Task: estimate the PET-OMat-S (machine-learned potential) result for Ti2VSi3 (Amm2).
Answer: lowest zone-center optical phonon frequency (negative if imaginary) 148.3 cm^-1

Task: estimate the PBEsol result for ordered AlAs0.8Sb0.2 (I-4) (-1.6% uniaxial strain parallel to [001]).
Answer: lowest zone-center optical phonon frequency (negative if imaginary) 93.67 cm^-1, mean phonon thermal conductivity κph at a temperature of 300 K 35.93 W/mK, κ_lat ⊥ c at 300 K 36.78 W/mK, lattice thermal conductivity parallel to c (300 K) 34.24 W/mK and average lattice thermal conductivity of the isotopically pure crystal at 300 K 36.25 W/mK

Task: estimate the PET-MAD-S 1.6 (machine-learned potential) result for BeHg3Te4 (P-4m2).
Answer: lowest zone-center optical phonon frequency (negative if imaginary) 18.16 cm^-1

Q: What does GFN1-xTB (tight binding) give for 1T-titanium disulfide (sheared by +1.12% between the [11-20] and [1-100] axes)?
A: The lowest zone-center optical phonon frequency (negative if imaginary) is 221.5 cm^-1.

Task: estimate the PBEsol result for Pb6STe5 (P-3m1).
Answer: lowest zone-center optical phonon frequency (negative if imaginary) 26.30 cm^-1

Q: What does r2SCAN give for ordered Hg0.75Cd0.25Se0.25Te0.75 (Pmm2)?
A: The lowest zone-center optical phonon frequency (negative if imaginary) is 15.76 cm^-1.

Task: estimate the PBEsol result for palmierite-type Ba3Nb2O8 (R-3m).
Answer: lowest zone-center optical phonon frequency (negative if imaginary) -60.20 cm^-1

Q: What does GFN1-xTB (tight binding) give for BeSe (P4/nmm) (-1% uniaxial strain along [100])?
A: The lowest zone-center optical phonon frequency (negative if imaginary) is 102.0 cm^-1.

Q: What does PBEsol give for Ti6PdPt (Pm-3) ((110) biaxial strain, ε∥ = +2.25%, ε⊥ = 0)?
A: The lowest zone-center optical phonon frequency (negative if imaginary) is 116.1 cm^-1.

Q: What does r2SCAN give for CaAu2AgZn2 (P-3m1) (-3% equibiaxial strain in (0001))?
A: The lowest zone-center optical phonon frequency (negative if imaginary) is 61.66 cm^-1.

Q: What does r2SCAN give for SrZnOTe (P63mc) (-0.75% biaxial strain in the (10-10) plane)?
A: The lowest zone-center optical phonon frequency (negative if imaginary) is 43.94 cm^-1, the mean high-frequency relative permittivity is 5.470 and the direction-averaged n(0) is 2.339.

Q: What does HSE06+D3 give for Mg2Al2S3Te2 (P-3m1)?
A: The lowest zone-center optical phonon frequency (negative if imaginary) is 29.98 cm^-1.

Task: estimate the LDA result for SnSi3 (Pmmn) (-0.75% biaxial strain in the (010) plane).
Answer: lowest zone-center optical phonon frequency (negative if imaginary) 69.13 cm^-1

Task: estimate the r2SCAN+D3(BJ) result for CuZnI3Br (P1).
Answer: lowest zone-center optical phonon frequency (negative if imaginary) 42.93 cm^-1

Task: estimate the PET-OMat-S (machine-learned potential) result for Mo2IrRh (Cmmm).
Answer: lowest zone-center optical phonon frequency (negative if imaginary) 103.7 cm^-1

Task: estimate the PET-OMAD-S (machine-learned potential) result for TiIrBi (F-43m).
Answer: lowest zone-center optical phonon frequency (negative if imaginary) 160.5 cm^-1, mean phonon thermal conductivity κph at a temperature of 300 K 9.670 W/mK and average lattice thermal conductivity of the isotopically pure crystal at 300 K 9.742 W/mK

Task: estimate the r2SCAN result for In3AlP3As (Amm2).
Answer: lowest zone-center optical phonon frequency (negative if imaginary) 53.98 cm^-1, mean high-frequency relative permittivity 9.319 and direction-averaged n(0) 3.053

Q: What does r2SCAN+D3(BJ) give for hafnia (HfO2) (P-3m1)?
A: The lowest zone-center optical phonon frequency (negative if imaginary) is 280.9 cm^-1.

Task: estimate the r2SCAN+rVV10 result for h-boron nitride (P6_3/mmc) (+1% uniaxial strain parallel to [11-20]).
Answer: lowest zone-center optical phonon frequency (negative if imaginary) 53.07 cm^-1 and κ_lat ⊥ c at 300 K 433.3 W/mK
Experiment gives unstrained BN (P63/mmc) a thermal conductivity of 420 W/(m K) (in the basal plane, 295 K, time-domain thermoreflectance).

Task: estimate the rVV10 result for In2Sb2S3Te3 (R-3m).
Answer: lowest zone-center optical phonon frequency (negative if imaginary) -66.02 cm^-1

Task: estimate the MACE-MPA-0 (machine-learned potential) result for ScNbCr4 (F-43m).
Answer: lowest zone-center optical phonon frequency (negative if imaginary) 141.3 cm^-1

Task: estimate the r2SCAN+D3(BJ) result for Li2TiCl6 (R-3) (in the unit cell of Li2HfCl6).
Answer: lowest zone-center optical phonon frequency (negative if imaginary) 89.98 cm^-1

Task: estimate the PBEsol result for CsKS (P4/nmm).
Answer: lowest zone-center optical phonon frequency (negative if imaginary) 44.55 cm^-1, mean high-frequency relative permittivity 3.759, direction-averaged n(0) 1.939 and birefringence (ne − no) 0.065

Task: estimate the r2SCAN result for Zn3Ga (I4/mmm).
Answer: lowest zone-center optical phonon frequency (negative if imaginary) 95.85 cm^-1